DFT results

According to r2SCAN's bands fitted to HSE06's (with spin-orbit coupling), tetragonal Au2 Ba1 S2 (I4$_{1}$/amd) has a band-gap energy of the bands employed, from HSE06 with spin-orbit coupling (SOC) of 2.36 eV.

According to r2SCAN+rVV10, Nb5Sb4 (I4/m) has a density of 8.29 g cm⁻³, an energy above the lowest-energy combination of other phases of -15 meV/atom, a cohesive energy E$_{c}$ of 5.39 eV per atom and a density of states at the Fermi energy of 0.45 per eV per atom. Experiment gives Nb5Sb4 (I4/m) a density of 8.17 g/cm³.

According to Boltzmann equation in r2SCAN, tetragonal Ba3 Co1 O5 (P4/ncc) (temperature: 300, grain: 50) (remark: without scattering by spins) has a Tr(κ$_{L}$)/3 at 300 K from DFT (r2SCAN) and the Boltzmann transport equation of 1.26 W m-1 K-1, a lowest directional κ$_{L}$ at 300 K (r2SCAN, phonon BTE) of 1.25 W m-1 K-1, a max-to-min anisotropy ratio of the phonon thermal conductivity at 300 K from r²SCAN BTE calculations of 1.03 and a mean phonon thermal conductivity κ$_{ph}$ at 300 K and 50 nm grain size calculated with the r2SCAN functional of 1.1 W m-1 K-1.

At the DFT-r2SCAN level, the (001) surface of gamma-TiCu (P4/nmm) shows a surface energy of 2.0 J/m².

According to DFT-r2SCAN, RbScO2 (R-3m) has a density of 4.60 g cm⁻³, an energy above the lowest-energy combination of other phases of -24 meV/atom and a cohesive energy E$_{c}$ of 5.55 eV per atom.

At the DFT-r2SCAN level, rhombohedral Li3 O3 Sc1 (R-3) shows a bulk modulus of 110 GPa.

At the DFT-r2SCAN level, orthorhombic Co1 Mn6 Os1 (Cmmm) shows a bulk modulus of 123 GPa.

At the r2SCAN, for the best-conducting or the mean polarisation level, LaMg4Zn2 (Pnnm) shows a lowest plasmon excitation energy (polarization-averaged or polarized along the best-conducting direction) of 11.39 eV.

At the DFT-r2SCAN level, the (102) facet of tetragonal hafnium(IV) oxide shows an E$_{vac}$ − E$_{VBM}$ of 7.2 eV.

At the Boltzmann equation in r2SCAN level, trigonal Al1 Cs1 O8 Se2 (P-3) shows an off-diagonal fraction κ$_{OD}$/κ$_{L}$ at 300 K (BTE, r2SCAN) of 11.00 %, a max-to-min anisotropy ratio of the phonon thermal conductivity at 300 K from r²SCAN BTE calculations of 2.84, a lowest directional κ$_{L}$ at 300 K (r2SCAN, phonon BTE) of 0.95 W m-1 K-1, a mean relative phonon linewidth at 300 K (BTE, r2SCAN) of 2.90 % and a Tr(κ$_{L}$)/3 at 300 K from DFT (r2SCAN) and the Boltzmann transport equation of 2.12 W m-1 K-1.

According to DFT-r2SCAN, orthorhombic Ga1 Mg2 N4 Sb1 (Pmn2$_{1}$) has an ion-clamped dielectric constant of 5.14, a lowest optical phonon frequency ω$_{opt}$(Γ) of 109 1/cm, a highest Γ-point phonon frequency including LO–TO splitting of 762 1/cm and an average frequency of the IR-active modes of 485 1/cm.

At the r2SCAN with independent particles and HSE06's gap, at 589 nm level, tetragonal Ba2 Cu1 O4 Sc1 (P4/mmm) (gap: HSE06, wavelength: 589, thickness: 500) shows a refractive index n at 589 nm (below the direct band gap) of 2.096 and a birefringence at 589 nm (if below the direct band gap) of 0.016.

At the DFT-r2SCAN level, monoclinic Cu3 P1 S1 Se3 (Cm) shows an E$_{form}$ of -0.2 eV per atom.

According to DFT-HSE06, orthorhombic tritantalum pentanitride has a lattice thermal conductivity along the most conductive direction at 300 K from the Boltzmann transport equation with HSE06 of 17.88 W m-1 K-1 and a Δκ$_{L}$/κ$_{L}$ from natural to isotopically pure composition (HSE06, 300 K) of 0 %.

According to HSEsol, tetragonal Ga4 Sb2 Sn1 Te1 (I-42m) has an average volume per atom of 29 Å3/atom.

According to the Boltzmann equation for a metal (on r2SCAN's electron-phonon coupling, with PBEsol's spin-orbit correction), cubic Hf1 Ir2 Zn1 (Fm-3m) has an electron λ$_{mfp}$ (300 K, r2SCAN, any SOC correction applied) of 67.1 nm, a phonon-limited electrical resistivity at 300 K of 9.87 uOhm cm, a ρ(300 K) for 8 nm × 8 nm wire (r2SCAN, SOC-corrected where applicable) of 84.6 uOhm cm, an electron transport relaxation time τ$_{tr}$ at 300 K (Drude model, r2SCAN, incl. any SOC correction) of 91.7 fs, a ρ$_{max}$/ρ$_{min}$ over directions (r2SCAN, SOC-corrected where applicable) of 1.00 and a phonon-limited resistivity at 300 K along the most conductive direction (r2SCAN, with any spin-orbit correction) of 9.87 uOhm cm.

At the r2SCAN with independent particles and r2SCAN's gap, at long wavelengths level, Pb2(BO3)Br (P321) (gap: own, wavelength: 589, thickness: 500) shows a n(0) (IPA) of 2.06 and a long-wavelength birefringence in the independent-particle approximation of 0.022.

At the DFT-r2SCAN level, Ti4TaN5 (I4/m) shows a density of 7.55 g cm⁻³, an energy above the lowest-energy combination of other phases of 46 meV/atom, a cohesive energy E$_{c}$ of 6.84 eV per atom and a density of states at the Fermi energy of 0.40 per eV per atom.

At the DFT-r2SCAN level, ternary skutterudite Rh$_{2}$Ge$_{3}$Se$_{3}$ shows a density of 6.92 g cm⁻³, an energy above the lowest-energy combination of other phases of -57 meV/atom and a cohesive energy E$_{c}$ of 4.31 eV per atom. In experiments on RhGe1.5Se1.5 (alloy, skutterudite-type, ordered anions, R-3), the density is 7.03 g/cm³ (298 K, X-ray density).

At the DFT-r2SCAN level, orthorhombic O5 Sr1 V2 (Pmmn) shows a largest local moment of 0.70 μ_B, a μ_0M_s of 0.00 T and an energy gain of the FM state over the most stable alternative spin configuration of -20 meV per magnetic atom.

At the perturbation theory (r2SCAN) level, orthorhombic Ag2 Cl6 Sn1 (Pnnm) (temperature: 900, bands: hse06, carriers: holes, doping: 19) shows an electronic dielectric constant supplied to AMSET of 3.6.

At the HSEsol level, Ba3SeO6 (C2/m) (remark: without LO-TO splitting) shows an ω$_{max}$(Γ) of 745 1/cm.

At the r2SCAN, for the best-conducting or the mean polarisation level, K2Ag2In (Immm) shows a lowest plasmon excitation energy (polarization-averaged or polarized along the best-conducting direction) of 4.50 eV.

At the DFT-r2SCAN level, the (100) surface of ZrNi4Pt (F-43m) shows a surface energy of 2.4 J/m².

According to DFT-r2SCAN, B2 NiSi (Pm-3m) has a ρ(300 K) for 8 nm × 8 nm wire (r2SCAN, SOC-corrected where applicable) of 31.5 uOhm cm, a τ$_{Drude}$(300 K) of 7.26 fs, a ρ$_{ph}$(77 K) from Ziman's formula (r2SCAN, with any SOC correction) of 3.51 uOhm cm, an intraband plasma energy at the r2SCAN level of 5.88 eV, a temperature coefficient of the phonon-limited resistivity at 300 K (r2SCAN, with any spin-orbit correction) of 0.357 % per K and a ρ$_{max}$/ρ$_{min}$ over directions (r2SCAN, SOC-corrected where applicable) of 1.00. Measurements on NiSi (Pnma) find a plasma energy of 3.8 eV (Drude fit to optical constants).

According to DFT-r2SCAN, cubic Mo1 Pd7 (Fm-3m) has a net spin moment of 0.2 μ_B/atom.

At the DFT-r2SCAN level, rhombohedral Al13 Fe3 (R3c) shows a net spin moment of 0.0 μ_B/atom.

At the DFT-r2SCAN level, MgGeP2 (I-42d) shows a κ$_{lat}$ along the a axis at 300 K from the phonon Boltzmann equation in r2SCAN of 22.58 W m-1 K-1, a b-axis κ$_{l}$ at T = 300 K obtained by solving the BTE with the r²SCAN functional of 22.58 W m-1 K-1, a lattice thermal conductivity along [001] at 300 K obtained by solving the BTE with r2SCAN force constants of 25.82 W m-1 K-1, a phonon MFP at 50% of cumulative κ$_{L}$ at 300 K from the Boltzmann transport equation with r2SCAN of 195.8 nm, a Tr(κ$_{L}$)/3 of the isotopically pure material at 300 K (BTE, r2SCAN functional) of 24.99 W m-1 K-1 and a four-phonon contribution to the total scattering rate of heat-carrying phonons at 300 K (BTE, r2SCAN) of 6.3 %.

At the DFT-r2SCAN level, monoclinic Ca2 N8 Si5 (Cc) shows a density of 3.07 g cm⁻³, an energy above the lowest-energy combination of other phases of -38 meV/atom and a cohesive energy E$_{c}$ of 5.80 eV per atom.

At the DFT-r2SCAN level, the (100) facet of monoclinic O4 Y2 Zn1 (C2/m) shows an E$_{vac}$ − E$_{VBM}$ of 6.6 eV.

According to DFT-r2SCAN, Bi5Fe2O12 (C2/m) has a bandwidth of hyperbolic dispersion of 0.13 eV, a C* of 14, a color coordinate L* of 61, a colour coordinate a* of 1, a yellowness (b*) of 14 and a total solar absorptance of a smooth, flat surface of 73 %.

According to DFT-r2SCAN, orthorhombic Cu1 Er3 Ni3 (Cmcm) has a density of 9.96 g cm⁻³, an energy above the lowest-energy combination of other phases of 3 meV/atom and a density of states at the Fermi energy of 0.55 per eV per atom.